At the r2SCAN + SOC level, C18H48GeSi4 (space group R3) shows a r2SCAN band gap with spin-orbit coupling of 5.08 eV. According to r2SCAN meta-GGA, hexagonal Nb6CoAs2 (niobium cobalt arsenide) (space group P-62m, No. 189) has an unscreened Drude plasma energy of 3.14 eV, a lowest unscreened intraband plasma energy over electric-field directions of 3.00 eV, a lowest plasmon energy of 20.57 eV, an αs (opaque sample) of 40 %, a daylight transmittance of a 10 nm film of 19 % and a hyperbolic bandwidth of 0.00 eV. At the r2SCAN+rVV10 level, orthorhombic Cs2ZnSn3Se8 (cesium zinc tin selenide) (space group P212121, No. 19) shows a cell volume per atom of 32.4 Å3/atom. Measurements on it find a volume of 32.44 Å³/atom (293 K, diffraction). According to r2SCAN meta-GGA, BaNi2Al (space group Pmmn) has an unscreened Drude plasma energy of 3.49 eV, a lowest unscreened intraband plasma energy over electric-field directions of 1.51 eV, a lowest plasmon energy of 10.04 eV, a plasmonic figure of merit −ε′/ε″ at 633 nm of 0.09, an αs (opaque sample) of 43 % and a daylight transmittance of a 10 nm film of 30 %. At the r2SCAN meta-GGA level, orthorhombic LaScGe2 (lanthanum scandium germanide) (space group Pnma, No. 62) shows an unscreened Drude plasma energy of 2.26 eV, a lowest unscreened intraband plasma energy over electric-field directions of 1.46 eV, a lowest plasmon energy of 14.10 eV, an αs (opaque sample) of 53 %, a daylight transmittance of a 10 nm film of 30 % and a hyperbolic bandwidth of 0.00 eV. At the r2SCAN+U level, triclinic KPu2Br8 (potassium plutonium bromide) (space group P-1, No. 2) shows a formation energy per atom of -1.79 eV per atom. At the r2SCAN meta-GGA level, orthorhombic YAuAl intermetallic (space group Pnma, No. 62) shows an abs. cross section per particle volume (small sphere in water, 400–700 nm) of 22 μm²/μm³ and an abs. cross section per particle volume (small sphere in water, 700–1350 nm) of 6.0 μm²/μm³. According to r2SCAN meta-GGA, Y2Co17 (space group P63/mmc) has a formation energy per atom of -0.07 eV per atom. According to HSE06 hybrid DFT, monoclinic GaWMoO6 (gallium tungsten molybdenum oxide) (space group Pc, No. 7) has a calculated energy band gap of 1.22 eV. According to r2SCAN+rVV10, orthorhombic Ba2Au2Bi intermetallic (space group Immm, No. 71) has an unscreened Drude plasma energy of 3.79 eV, a lowest unscreened intraband plasma energy over electric-field directions of 2.12 eV, a lowest plasmon energy of 8.07 eV, an αs (opaque sample) of 51 %, a daylight transmittance of a 10 nm film of 28 % and a hyperbolic bandwidth of 0.07 eV. According to HSE06 hybrid DFT, tetragonal Sr2CeTa2N6 (strontium cerium tantalum nitride) (space group I4/mmm, No. 139) has a calculated energy band gap of 1.59 eV. At the r2SCAN meta-GGA level, Tl2Cu(SO4)2·6H2O (space group P21/c) shows a magnitude of the Cu spin magnetic moment with spin-orbit coupling of 0.75 μB and a total spin magnetization with SOC of 1.00 μB per formula unit. According to r2SCAN meta-GGA, monoclinic Fe2Pd4Pt3 intermetallic (space group C2/m, No. 12) has a cell volume per atom of 14.6 Å3/atom. At the r2SCAN meta-GGA level, rhombohedral SrCa2LaIn4 intermetallic (space group R-3m, No. 166) shows an imaginary dielectric function ε2 (interband only) at 0.5 eV of 43, an imaginary dielectric function ε2 (interband only) at 0.75 eV of 25, an imaginary dielectric function ε2 (interband only) at 1 eV of 18, an imaginary dielectric function ε2 (interband only) at 1.25 eV of 20, an imaginary dielectric function ε2 (interband only) at 1.5 eV of 21 and an imaginary dielectric function ε2 (interband only) at 2 eV of 19. At the r2SCAN+U shifted to the HSE06 gap level, BiMnNbO5 (space group P-1) shows a n (λ = 589 nm, E at 39° to c) of 2.12, a n(589 nm) at 32° from the b axis of 2.13 and a 589 nm refractive index along an indicatrix axis inclined at 37° to a of 2.19. At the r2SCAN meta-GGA level, monoclinic Zr2TiPd4As4 (zirconium titanium palladium arsenide) (space group Pm, No. 6) shows a Vzz(Ti) of 2.73 ×10²¹ V/m², an asymmetry parameter of the electric field gradient at Ti of 0.84, an unsigned quadrupole coupling constant (QCC) of Ti of 16.3 MHz and a frequency of the uppermost Ti NQR line of 3.23 MHz. At the r2SCAN meta-GGA level, tetragonal VWMn2 intermetallic (space group P4/mmm, No. 123) shows an average interband ε₂ between 800 and 2500 nm of 32. According to r2SCAN meta-GGA, cubic Sc12Ni6Al intermetallic (space group Im-3, No. 204) has a Sc 3d orbital occupancy per atom of 1.9, a normalized first moment of the occupied Sc 3d projected density of states about EF of -1.49 eV, a Ni 3d orbital occupancy per atom of 8.9, a normalized first moment of the occupied Ni 3d projected density of states about EF of -2.25 eV, an Al 3p orbital occupancy per atom of 3.0 and a normalized first moment of the occupied Al 3p projected density of states about EF of -1.67 eV. At the r2SCAN meta-GGA level, monoclinic KCo2Cr3S8 (potassium cobalt chromium sulfide) (space group C2/m, No. 12) shows a cell volume per atom of 17.4 Å3/atom. At the r2SCAN shifted to the HSE06 gap level, monoclinic BiPtO3 (bismuth platinum oxide) (space group P21/m, No. 11) shows a refractive index nb at 589 nm of 3.18, a n (λ = 589 nm, E at 22° to c) of 3.21 and a 589 nm refractive index along an indicatrix axis inclined at 40° to a of 3.25. At the r2SCAN meta-GGA level, orthorhombic Sr5B3O9Cl (space group C2221, No. 20) shows a ⟨q_Bader⟩(Sr) of 1.64 e, a ⟨q_Bader⟩(B) of 2.39 e, a ⟨q_Bader⟩(O) of -1.62 e and a ⟨q_Bader⟩(Cl) of -0.82 e. According to r2SCAN+U, monoclinic Fe4GeO8 (space group C2/m, No. 12) has a G of 65.7 GPa, an elastic modulus of 174 GPa, a Poisson ratio of 0.32, a mass per unit volume of 4.75 g/cm^3, a B of 158 GPa and an AU of 0.45. At the r2SCAN meta-GGA level, Sc2HfGe2 (space group P4/mbm) shows an abs. cross section per particle volume (small sphere in water, 400–700 nm) of 15 μm²/μm³ and an abs. cross section per particle volume (small sphere in water, 700–1350 nm) of 7.9 μm²/μm³. At the r2SCAN meta-GGA level, hexagonal La3Mg3PtAu2 intermetallic (space group P-62m, No. 189) shows a calculated energy band gap of 0.00 eV. At the r2SCAN meta-GGA level, hexagonal Ti6FeS2 (titanium iron sulfide) (space group P-62m, No. 189) shows a position of the reflectivity dip of 460 nm and a reflectance at the dip of 51 %. According to r2SCAN meta-GGA, tetragonal VCrPd4 intermetallic (space group P4/mmm, No. 123) has a ⟨q_Bader⟩(V) of 1.07 e, a ⟨q_Bader⟩(Cr) of 0.86 e and a ⟨q_Bader⟩(Pd) of -0.48 e. According to r2SCAN+rVV10, rhombohedral Ag5Br4F (space group R3m, No. 160) has an average Bader volume of Ag of 23.6 Å³, an average Bader volume of Br of 33.0 Å³ and an average Bader volume of F of 15.1 Å³. According to r2SCAN meta-GGA, tetragonal Al2Cu2PdRhTi2 (space group P-4m2, No. 115) has a Cu 3d orbital occupancy per atom of 9.7, a normalized first moment of the occupied Cu 3d projected density of states about EF of -3.49 eV, an Al 3p orbital occupancy per atom of 2.7 and a normalized first moment of the occupied Al 3p projected density of states about EF of -3.34 eV. According to r2SCAN+U, triclinic YAg2CuF8 (yttrium silver copper fluoride) (space group P-1, No. 2) has an average Bader volume of Ag of 16.8 Å³, an average Bader volume of Y of 11.9 Å³, an average Bader volume of Cu of 11.0 Å³ and an average Bader volume of F of 13.2 Å³. At the r2SCAN meta-GGA level, monoclinic Mg4Ni2Ga3 intermetallic (space group C2/m, No. 12) shows a ρλ along the worst axis of 21.3 ×10⁻¹⁶ Ω m². According to r2SCAN meta-GGA, tetragonal Ca2Ag3Zn4In intermetallic (space group P-4m2, No. 115) has a ħω_p of 5.65 eV, an rms Fermi velocity ⟨v_F²⟩^(1/2) of 7.32 ×10⁵ m/s, a resistivity–mean free path product (ρλ) of 12.2 ×10⁻¹⁶ Ω m², a lowest Drude plasma frequency of 3.88 eV, a maximum plasma frequency of 6.36 eV and a ρλ product along the best axis of 9.84 ×10⁻¹⁶ Ω m². According to r2SCAN+U, HgZnCoF6 (space group P-31c) has a cell volume per atom of 13.2 Å3/atom.